First-principles data

[HSE06@PBE] Li2TaNbO6 (space group P4/m): calculated band gap = 3.93 eV
[DFT-PBE] Pt2NiCu3 (space group P-3m1), biaxially strained by +2% in the (0001) plane: strain normal to the (0001) plane = -1.702 %
[HSE06@PBE] Cd4SSeTe2 (space group P3m1), +1.5% biaxial strain in the (0001) plane: calculated band gap = 0.88 eV
[rigid-ion Morse (force field)] rutile SnO2 (space group P42/mnm), +2.4% biaxial strain in the (110) plane: volume = 12.4 Å³ per atom [observed: unstrained SnO2 (P42/mnm): volume 11.92 Å³/atom (diffraction)]
[SevenNet-l3i5 (machine-learned potential)] LaNbO3 (space group Pm-3m) (remark: without LO-TO splitting): highest zone-center phonon frequency = 664 cm⁻¹
[DFT (LDA)] cubic HgF2: volume = 13.6 Å³ per atom [observed: volume 14.17 Å³/atom (diffraction)]
[SevenNet-0 (machine-learned potential)] ordered In0.5Al0.5Sb (space group P3m1), biaxially strained by +1.2% in the (0001) plane: lowest optical phonon at the zone centre (negative if imaginary) = 46.34 cm⁻¹
[DFT-PBEsol] Fe4CoNi3 (space group I4/mmm), -1.5% uniaxial deformation along [001]: lattice constant a = 4.997 Å, lattice constant c = 6.873 Å, density = 8.871 g/cm³, mean distance to the nearest neighbour = 2.464 Å, shortest distance from Ni to its first shell of neighbours = 2.464 Å, longest distance from Ni to its first shell of neighbours = 2.499 Å